Calculated properties

At the PBE level, ZrHf3N4 (space group R-3m) shows a volume of 12 Å³/atom.
According to SevenNet-l3i5 (machine-learned potential), RhKRbF₆ (space group F-43m) (+1.5% uniaxial strain along [001], other dimensions held) has an energy relative to the unstrained cell of 0.292 meV/atom and a uniaxial stress, positive in tension of 0.343 GPa.
According to revPBE+D3(BJ), GeSi₄C₇ (space group P-6) (remark: doubtful: it includes the strain energy of another functional's geometry) has an energy of formation of 0.4 eV/atom.
According to PET-MAD-S 1.6 (machine-learned potential), PdPt₇GeSi₇ (space group Pm) (+3% biaxial strain in the (001) plane) has a volume of 16 Å³/atom.
At the PET-MAD-S 1.6 (machine-learned potential) level, Cd₂SnF₆ (space group I4/mmm) shows a volume of 14 Å³/atom.
According to PET-OMat-S (machine-learned potential), Sn3Si4C5Ge2 (space group Cm) has a volume of 16 Å³/atom.
At the vdW-DF-C09 level, zinc(II) oxide (ZnO) (space group P4/mmm) (remark: doubtful: it relaxed to a cell whose proportions differ from the given one's by over 8%) shows an energy of formation of -1.2 eV/atom. When ZnO (P63mc) is measured, the formation enthalpy is -83.17 kcal/mol (powder, 298 K, inactive, BET 0.5 m2/g).
At the PBE level, SnCo₂Y₆ (space group Immm) shows a largest spin moment on one atom of 0.000 μB.
At the rev-vdW-DF2 level, GaAlB2N4 (space group P3m1) shows a lattice constant a of 2.828 Å, a lattice constant c of 9.709 Å, a density of 4.307 g/cm³ and a mean distance to the nearest neighbour of 1.700 Å.
According to PBE, Al₃CuCo (space group I4mm) (-2% biaxial strain in the (001) plane) (remark: doubtful) has an energy relative to the unstrained cell of 4.269 meV/atom.
According to rigid-ion Morse (force field), scandium aluminate (ScAlO₃) (space group R32) has a volume of 10 Å³/atom. Experimentally, ScAlO3 (Pnma) has a volume of 9.30 Å³/atom (293 K, diffraction).
At the PET-MAD-S 1.6 (machine-learned potential) level, Ti₂Ag₅F₁₃ (space group C2/m) (remark: without LO-TO splitting) shows a top optical phonon of 544 cm-1.
According to GW (G₀W₀@PBE), c-boron phosphide has a calculated smallest direct gap of 4.358 eV. As measured, BP (F-43m) has a smallest direct gap of 4.25 eV (film, photo- and electroreflectance).
According to SCAN, VTiW₂O₈ (space group Pmmm) (+3% biaxial strain in the (001) plane) (remark: doubtful) has a calculated band gap of 0.0 eV.
At the PBEsol level, rock-salt titanium mononitride (space group Fm-3m) (+2% biaxial strain in the (110) plane) shows a density of 5.380 g/cm³, a mean distance to the nearest neighbour of 2.111 Å, a shortest distance from N to its first shell of neighbours of 2.111 Å, a longest distance from N to its first shell of neighbours of 2.144 Å and a strain normal to the (110) plane of -1.169 %. Experiment gives unstrained TiN (cubic, Fm-3m) a density of 5.44 g/cm³ (theoretical density).
At the GFN1-xTB (tight binding) level, cubic dititanium carbide (-0.8% biaxial strain in the (110) plane) shows an energy relative to the unstrained cell of 1.304 meV/atom and a mean in-plane stress, positive in tension of -2.560 GPa.
At the PBE0@PBE level, PbSnI6 (space group R3) (-1.6% uniaxial strain along [11-20]) shows a calculated band gap of 2.0 eV.
At the PBE level, a two-dimensional crystal of ordered In₀.₅Ga₀.₅S₀.₂₅Se₀.₇₅ (+1.5% biaxial strain in its plane) (remark: doubtful) shows an electron affinity of 4.3 eV.
According to PET-MAD-S 1.6+D3(BJ) (machine-learned potential), 2H-silicon carbide (started as wurtzite) has a volume of 10 Å³/atom. Experimentally, it has a volume of 10.34 Å³/atom (diffraction).
According to r2SCAN, AlTh₂ (space group I4/mcm) has a lowest optical phonon at the zone centre (negative if imaginary) of 70.20 cm⁻¹.
According to SevenNet-0 (machine-learned potential), CoHfSi (space group F-43m) has a longitudinal speed of sound in a polycrystal of 5.148 km/s, a transverse speed of sound in a polycrystal of 2.488 km/s and an elastic Debye temperature of 330.1 K.
According to MACE-MPA-0 (machine-learned potential), IrTi₃Si₄ (space group Pm) (+1% biaxial strain in the (001) plane) has a volume of 14 Å³/atom.
According to PBEsol, ordered Sn₀.₅Si₀.₅O₂ (space group C222₁) (-2% biaxial strain in the (001) plane) has a volume of 16 Å³/atom.
According to r²SCAN+rVV10, bismuth(III) telluride (Bi₂Te₃) (space group R-3m) has a calculated band gap of 0.4 eV. Measurements on Bi2Te3 (R-3m) find a band gap of 0.14 eV (300 K, optical absorption).
At the PBE+U level, CoZnNa₂F₇ (space group Ima2) shows a lattice constant a of 10.47 Å, a lattice constant b of 7.521 Å and a lattice constant c of 7.315 Å.
At the LAK level, ζ′-SnAu₅ (-1.5% biaxial strain in the (0001) plane) shows a density of states within about 0.2 eV of the Fermi level of 0.244 states/eV per atom.
According to PW91, Ba2CuS3 (space group P-6) has a density of states within about 0.2 eV of the Fermi level of 0.725 states/eV per atom, a spin polarisation near the Fermi level of -30.01 % and a largest spin moment on one atom of 0.276 μB.
According to PBEsol, ordered AlP₀.₅Sb₀.₅ (space group R3m) (-0.8% biaxial strain in the (0001) plane) has a lowest optical phonon at the zone centre (negative if imaginary) of 68.32 cm⁻¹.
According to PBEsol, ordered Ta₀.₅Nb₀.₅C (space group P-6m2) (+1.6% biaxial strain in the (0001) plane) has a density of states within about 0.2 eV of the Fermi level of 0.430 states/eV per atom, a mean Fermi velocity of 6.346 10⁵ m/s, an energy relative to the unstrained cell of 11.62 meV/atom and a mean in-plane stress, positive in tension of 8.666 GPa.
At the PBE level, AlGaBN₃ (space group P3m1) (at 4 GPa) shows a volume of 9 Å³/atom.
According to MACE-MPA-0+D3(BJ) (machine-learned potential), HfZrS2Se2 (space group P-3m1) (+1% uniaxial strain along [1-100]) has a lowest optical phonon at the zone centre (negative if imaginary) of 22.40 cm⁻¹.
According to PBE0@PBE, ordered Cd₀.₅Zn₀.₅WO₄ (space group P2) (+2.4% uniaxial strain along [100]) has a calculated smallest direct gap of 5.512 eV.